First-principles data

SrCrFeO4 (space group Cmc21) | PBE+U | volume: 14.8 Å³ per atom
NaCl-type BiSc, uniaxial strain ∥ [111]: -0.5% | PET-MAD-S 1.6 (machine-learned potential) | volume: 27.3 Å³ per atom
cubic CdF2, uniaxial strain ∥ [110]: -4.5% | GW (G0W0 from PBE) | calculated min. direct gap: 6.069 eV; vs lab value: unstrained CdF2 (Fm-3m): smallest direct gap = 8.7 eV
GePb2Sn (space group R3m, no. 160) | DFT-PBEsol | enthalpy of formation: 0.25 eV/atom
Be3CdS2Se2 (space group P3m1, no. 156), external pressure of 8 GPa | DFT-PBE | G_H: 39.30 GPa | isotropic Young's modulus in the Voigt–Reuss–Hill (VRH) scheme: 104.2 GPa | C11: 153.2 GPa | C12: 67.55 GPa | C13: 59.72 GPa
Hg5S3Se2 (space group R3m, no. 160), ε_biax = +2% in the (0001) plane | Stillinger-Weber (force field) | E(ε) − E(0): 6.452 meV per atom | mean in-plane normal stress in the tension-positive convention: 1.941 GPa
Al5GaP6 (space group P3m1, no. 156) | SevenNet-0 (machine-learned potential) | enthalpy of formation: -0.62 eV/atom
SiGeO4 (space group Cmmm) | HSE06@PBE | calculated min. direct gap: 4.630 eV
Sr2HfRuO6 (space group C2/m) | MACE-MPA-0 (machine-learned potential) (remark: without LO-TO splitting) | highest-frequency Γ mode without LO–TO splitting: 727 cm⁻¹
HfS4Ti, 2D slab | DFT-r2SCAN (remark: doubtful) | conduction-band effective mass: 0.46 m0
SSr (space group Fm-3m, no. 225), fixed CaS cell | GW (G0W0 from PBE) | calculated min. direct gap: 3.815 eV; vs lab value: unstrained SSr (NaCl structure, Fm-3m): smallest direct gap = 4.83 eV (2 K, at X)
In2SeTe (space group R3m, no. 160) | DFT (LDA) | enthalpy of formation: -0.39 eV/atom
cubic SrZrO3 (space group Pm-3m) | WC | calculated min. direct gap: 3.587 eV
AuGa3In2Sb6 (space group P3m1, no. 156) | DFT-PBE | N(E) within ~0.4 eV of E_F: 0.310 states/eV per atom
NiO2, 2D slab | DFT-PBEsol | cell length a: 2.784 Å | mean nearest-neighbor separation: 1.860 Å | vertical height h between the lowest and highest atoms: 1.873 Å | shortest Ni–neighbor distance in the first coordination shell: 1.860 Å | distance from nickel to the furthest atom in its first coordination sphere: 1.860 Å
HgMgS2 (space group R3m, no. 160), uniaxial strain ∥ [11-20]: -0.8% | PET-MAD-S 1.6 (machine-learned potential) | volume: 24.3 Å³ per atom